{"compound": "Pt₄SeS₇", "space_group": "P3m1, no. 156", "method": "PBE+D3(BJ)", "bulk modulus B_0 [GPa]": 60}
{"compound": "AgCuAl3", "space_group": "P3m1", "system": "(11-20) surface, 6.3 Å film", "method": "MACE-MPA-0 (machine-learned potential)", "specific surface energy [J/m^2]": 0.83}
{"compound": "VRuN", "space_group": "I-4m2, no. 119", "system": "(100) slab, t_film = 4.0 Å", "method": "PBE", "calculated band gap [eV]": 0.00}
{"compound": "Al₅PAs₃Sb", "space_group": "R3m, no. 160", "system": "(11-20) slab, t_film = 4.0 Å", "method": "revTPSS", "calculated direct gap E_g,dir [eV]": 2.073}
{"compound": "L12 Ni3Fe", "space_group": "Pm-3m", "method": "PET-OMat-S (machine-learned potential)", "atomic volume [Å^3/atom]": 11.0, "measured": "volume 11.14 Å³/atom (diffraction)"}
{"compound": "GaAlNAs", "space_group": "P3m1", "system": "Se substituting for As, 1 in 9", "method": "vdW-DF-cx", "mean density of states in a window of roughly ±0.4 eV centred on E_F [states/eV per atom]": 0.114}
{"compound": "Pd₂Co₃", "space_group": "C2/m, no. 12", "method": "SevenNet-0 (machine-learned potential)", "atomic volume [Å^3/atom]": 13.0}
{"compound": "TiMoC", "space_group": "I-4m2, no. 119", "system": "(100) slab, t_film = 6.3 Å", "method": "LDA", "mean density of states in a window of roughly ±0.2 eV centred on E_F [states/eV per atom]": 0.786}
{"compound": "face-centered cubic Cu", "system": "(111) slab, t_film = 16.8 Å", "method": "revPBE", "mean density of states in a window of roughly ±0.2 eV centred on E_F [states/eV per atom]": 0.322}
{"compound": "AsSbSeTe₂", "space_group": "R3m, no. 160", "system": "2D sheet, 1 layer thick", "method": "PBE+D3(BJ)", "mean nearest-neighbour distance [Å]": 2.880, "thickness d from the bottommost to the topmost atom [Å]": 6.846, "a-axis length [Å]": 4.043}
{"compound": "Ge₂SnSiO₈", "space_group": "Pm, no. 6", "method": "PBE", "remark": "doubtful: it includes the strain energy of another functional's geometry", "energy of mixing ΔE_mix (reference states: GeSiO₄ and GeSnO₄, both in space group Pmn21) [meV atom⁻¹]": 39.68}
{"compound": "AgBF₄", "space_group": "Cmcm, no. 63", "method": "PBEsol", "formation energy [eV atom⁻¹]": -2.27}
{"compound": "alpha-quartz SiO₂", "space_group": "P3₂21, no. 154", "system": "neutral copper at an interstitial site, supercell of 27 atoms", "method": "PBEsol", "displacement d_max of the most displaced host atom [Å]": 0.640}
{"compound": "MgCdPbO₄", "space_group": "Imma, no. 74", "method": "MACE-MPA-0 (machine-learned potential)", "formation energy [eV atom⁻¹]": -1.56}
{"compound": "CoFe", "space_group": "Cmmm, no. 65", "system": "(100) slab, t_film = 6.9 Å", "method": "LDA (VWN)", "magnetic moment [μ_B/atom]": 2.22}
{"compound": "rhombohedral BN", "system": "2D sheet, 3-layer", "method": "HSE06", "remark": "doubtful", "EA [eV]": 0.83, "measured": "BN (cubic, F-43m): electron affinity -0.3 eV"}
{"compound": "Si₂CGe", "space_group": "R3m, no. 160", "system": "(11-20) slab, t_film = 5.0 Å", "method": "PBEsol", "calculated band gap [eV]": 0.00}
{"compound": "MoO3", "space_group": "Pm-3m", "method": "r2SCAN", "atomic volume [Å^3/atom]": 13.6, "measured": "MoO3 (Pnma): volume 12.69 Å³/atom (diffraction)"}
{"compound": "IrPtSi2", "space_group": "Pmn21", "system": "(100) surface, 7.1 Å film", "method": "r2SCAN+rVV10", "WF [eV]": 5.02}
{"compound": "CsICl2", "space_group": "R-3m", "method": "HSE06@PBE", "calculated direct gap E_g,dir [eV]": 3.584}
{"compound": "ZrTiS4", "space_group": "P-3m1", "method": "r2SCAN+D3(BJ)", "calculated widest gap in the density of states around E_F [eV]": 0.521, "calculated HOMO-LUMO gap [eV]": 0.521}
{"compound": "Ge₂SiN₄", "space_group": "Cc, no. 9", "system": "neutral vacant germanium site (site 1 of 2), 28-atom host supercell, chemical potentials taken from the elemental phases", "method": "LDA", "remark": "doubtful: it includes the strain energy of another functional's geometry", "E_form [eV]": 9.06}
{"compound": "HfTa₂O₆", "space_group": "P-3m1, no. 164", "system": "(10-10) slab, t_film = 12.6 Å", "method": "PBE", "mean density of states in a window of roughly ±0.2 eV centred on E_F [states/eV per atom]": 0.384}
{"compound": "CoNi₃B₂", "space_group": "Fmm2, no. 42", "system": "(110) slab, t_film = 3.6 Å", "method": "WC", "remark": "doubtful: it includes the strain energy of another functional's geometry", "specific surface energy [J/m^2]": 2.94}
{"compound": "rh-In₂O₃", "system": "(0001) slab, t_film = 4.9 Å", "method": "PBE0@PBE", "EA [eV]": 3.93, "measured": "In2O3 (Ia-3): electron affinity 4.45 eV"}
{"compound": "MgZn₅O₆", "space_group": "P31m, no. 157", "method": "MACE-MPA-0 (machine-learned potential)", "remark": "without LO-TO splitting", "ω_max(Γ) [cm^-1]": 506}
{"compound": "Nb₃V", "space_group": "Pmma, no. 51", "system": "(100) slab, t_film = 9.6 Å", "method": "r2SCAN", "mean density of states in a window of roughly ±0.2 eV centred on E_F [states/eV per atom]": 0.997}
{"compound": "Si₂GeO₆", "space_group": "C2, no. 5", "system": "gallium replacing silicon, 1 of 8 replaced", "method": "PBE", "a-axis length [Å]": 8.865, "b [Å]": 5.051, "lattice constant c [Å]": 5.592, "⟨d⟩ from the doped site to its 4 NNs [Å]": 1.836, "per-atom volume change ΔV/V_0 [%]": 2.060}
{"compound": "InGaTe₂", "space_group": "R-3m, no. 166", "system": "(11-20) slab, t_film = 8.5 Å", "method": "LDA (VWN)", "mean density of states in a window of roughly ±0.2 eV centred on E_F [states/eV per atom]": 0.391}
{"compound": "Mo₃Se₅S", "system": "2D sheet", "method": "PBEsol", "remark": "doubtful: it includes the strain energy of another functional's geometry", "enthalpy of mixing from the two-dimensional end members MoS₂ and MoSe₂ of the same structure type [meV atom⁻¹]": -0.139}
{"compound": "Ag", "system": "(0001) thin film, about 7 Å thick, with nickel in place of the outermost silver", "method": "RPBE", "mean density of states in a window of roughly ±0.2 eV centred on E_F [states/eV per atom]": 2.335, "spin polarization near the Fermi level [%]": -83.84, "maximum spin magnetic moment on a single atom [Bohr magnetons]": 0.697}
{"compound": "MgSiO3", "space_group": "C2/m", "system": "Sb substituting for Mg, 16.7% Sb", "method": "PBEsol", "net μ_spin per cell [Bohr magnetons]": 0.999, "maximum spin magnetic moment on a single atom [Bohr magnetons]": 0.249}